DFT results

rhombohedral As2Sn2Sr in R-3m / PBEsol (remark: without LO-TO splitting) / top zone-centre optical mode: 191 cm⁻¹
rhombohedral KLuS2 in R-3m / PBE0@PBE / calculated E_g: 4.01 eV; vs expt.: optical gap = 4.03 eV (at room temperature, by photoluminescence excitation, on Eu-doped single-crystalline platelets)